Q: What does LAK give for hexagonal VAl in #187?
A: The average volume per atom is 14.6 Å³/atom.

Q: What does AM05 give for S in Pm-3m?
A: The average volume per atom is 16.4 Å³/atom.
When S (Fddd) is measured, the volume is 25.76 Å³/atom (298 K, diffraction).